DFT results

Within DD-RSH-CAM, AlB3N4 [P-43m, #215] (at a pressure of 4 GPa) is found to have a calculated Eg (direct) of 5.844 eV.
Within PET-OMAD-S (machine-learned potential), Ge2IrSr [R-3m, #166] (+2.25% biaxial (0001) strain at constant perpendicular cell length) is found to have an E_strained − E_unstrained of 16.06 meV/atom and an average in-plane stress (tensile positive) of 5.265 GPa.
Within r2SCAN, BiRbSTe [R3m, #160] is found to have a V/N of 33.7 Å3/atom.
Ge2NiRuSr [I-4m2, #119] (-3% (001) biaxial strain) was studied in r2SCAN, where its frequency of the lowest Γ-point optical mode (negative values denote imaginary frequencies) equals 128.8 cm-1.
S3SbY4 [Cmmm, #65] was studied in MACE-MPA-0 (machine-learned potential), where its V/N equals 23.4 Å3/atom.
Within SevenNet-0 (machine-learned potential), MoNb2Ti [Fm-3m, #225] is found to have a compression modulus of 178 GPa.
Within PBEsol, ordered Mg0.25Cd0.75Te [Pmm2, #25] is found to have a frequency of the lowest Γ-point optical mode (negative values denote imaginary frequencies) of 32.47 cm-1, an average κL at room temperature of 4.416 W/(m·K) and an isotopically pure lattice thermal conductivity κ_pure at room temperature, averaged over x, y and z of 4.485 W/(m·K).
Ba3Sn2SrTe6 [Cm, #8] was studied in r2SCAN, where its arithmetic mean of the Voigt and Reuss shear moduli equals 17.83 GPa, its Hill-averaged Young's modulus equals 44.45 GPa, its maximum phonon frequency at Γ (simulation cell) equals 135.9 cm-1, its ΔE_mix vs. P-3m1 Ba2SnTe3 and P-3m1 Sr2SnTe3 equals 0.633 meV/atom, its Poisson's ratio (Voigt–Reuss–Hill average) equals 0.247 and its longitudinal wave speed cL in a polycrystal equals 3.171 km/s.
Within HSE06, CsCuSe [Cmcm, #63] is found to have a formation energy of -0.85 eV per atom.
ordered Ta0.5Nb0.5Bi [Pmm2, #25] (-1% (010) biaxial strain) was studied in HISS, where its V/N equals 22.1 Å3/atom.
Within r2SCAN+D3(BJ), cubic CaF2 (+1% (110) biaxial strain) is found to have a V/N of 13.4 Å3/atom. When unstrained CaF2 (Fm-3m) is measured, the volume is 13.50 Å³/atom (100 K, diffraction).
AgBaFSe [P4/nmm, #129] (ε_[100] = +2%, uniaxial) was studied in PBEsol, where its calculated energy band gap equals 1.22 eV.
MgSeTe4Zn4 [R3m, #160] (at a pressure of 2 GPa) was studied in HSE06, where its calculated Eg (direct) equals 1.791 eV.
AuBa2FO2 [R-3m, #166] was studied in PBEsol, where its compression modulus equals 48 GPa.
Within r2SCAN+D3(BJ), GeS2Se6Sn3 [P3m1, #156] (ε_[1-100] = +1.2%, uniaxial) is found to have an E_strained − E_unstrained of 1.152 meV/atom and a tension-positive uniaxial stress of 1.246 GPa.
Within HSE06, Si2Ta2Zr [P4/mbm, #127] is found to have a calculated energy band gap of 0.00 eV.
Within LDA, Al2BaCdSi [Imm2, #44] is found to have a density of electronic states g(E) within roughly 0.2 eV on either side of the Fermi level of 0.270 states/eV per atom.
Al4CuNi3 [Cmmm, #65] was studied in LDA, where its formation energy equals -0.60 eV per atom.
Within PBEsol, AgCoMg2Zn2 [C2/m, #12] is found to have a density of electronic states g(E) within roughly 0.2 eV on either side of the Fermi level of 0.436 states/eV per atom, an arithmetic mean of the Voigt and Reuss shear moduli of 48.19 GPa, a Hill-averaged Young's modulus of 124.2 GPa, a Poisson's ratio (Voigt–Reuss–Hill average) of 0.288, a longitudinal wave speed cL in a polycrystal of 5.110 km/s and an aggregate shear-wave velocity VS of 2.787 km/s.
Within HSE06, Pt3Cd2 [P-3m1] is found to have a frequency of the lowest Γ-point optical mode (negative values denote imaginary frequencies) of 39.99 cm-1.
Within r2SCAN, AlGaIn2Sb4 [R3m, #160] is found to have a theoretical density of 5.255 g/cm3, a nearest-neighbor distance averaged over all atoms of 2.709 Å, an a-axis length of 4.495 Å, a c lattice constant of 44.06 Å and a mean bond length between the Sb site and its 4 nearest neighbours of 2.754 Å.
Within HSE06, CuCrSe2 [R3m] (at 5 GPa) is found to have a calculated energy band gap of 0.57 eV.
NOTa [I4_1md, #109] (+1.5% (001) biaxial strain) was studied in HSE06, where its calculated energy band gap equals 2.49 eV. Measurements on unstrained NOTa (P21/c) find a band gap of 2.5 eV (approximate value).
Within SevenNet-0 (machine-learned potential), BaPdAlSi2 [I-4m2] (remark: without LO-TO splitting) is found to have a maximum zone-center phonon frequency (no LO-TO splitting) of 259 cm-1.
PbPt2Sn [P-6m2, #187] was studied in PBEsol, where its V/N equals 20.9 Å3/atom.
Within DD-r2SCANH, MgSiTe4Tl2 [I-42m, #121] (ε_[100] = -3%, uniaxial) is found to have a calculated energy band gap of 1.45 eV.
Within MVS, AlAsCdSe [R3m, #160] is found to have a calculated energy band gap of 2.48 eV.
Within r2SCAN, As2CaSrZn [Cmc2_1, #36] (+1.6% biaxial (100) strain at constant perpendicular cell length) is found to have a frequency of the lowest Γ-point optical mode (negative values denote imaginary frequencies) of 77.29 cm-1.
Within HSE06, ordered RhCd0.5Hg1.5 [Cmmm, #65] is found to have a V/N of 17.9 Å3/atom.
Within HSE06, Cd4HgSe2Te3 [R3m, #160] is found to have a V/N of 32.8 Å3/atom.
Within PET-MAD-S 1.6 (machine-learned potential), SbSc2Se [R3m, #160] is found to have an elastic stiffness coefficient c44 of 43.38 GPa, a Poisson's ratio (Voigt–Reuss–Hill average) of 0.261, a longitudinal wave speed cL in a polycrystal of 5.001 km/s, an aggregate shear-wave velocity VS of 2.843 km/s and an elastic Debye temperature θD of 328.6 K.
Al2GaIn2P5 [I-4m2, #119] was studied in evGW@r2SCAN, where its calculated Eg (direct) equals 2.321 eV.